Computed values

Within SevenNet-l3i5 (machine-learned potential), CuCdPdLa (space group #216) is found to have a cell volume per atom of 21 A^3/atom. siderite (FeCO3) (space group R-3c) (no spin) was studied in PBEsol, where its cell volume per atom equals 8 A^3/atom. When FeCO3 (R-3c) is measured, the volume is 9.75 Å³/atom (diffraction). Pb5SeTe4 (space group #139) was studied in PBE, where its cell volume per atom equals 34 A^3/atom. rutile SnO2 (space group P42/mnm) was studied in PBEsol, where its cell volume per atom equals 13 A^3/atom. In experiments on it, the volume is 11.92 Å³/atom (diffraction).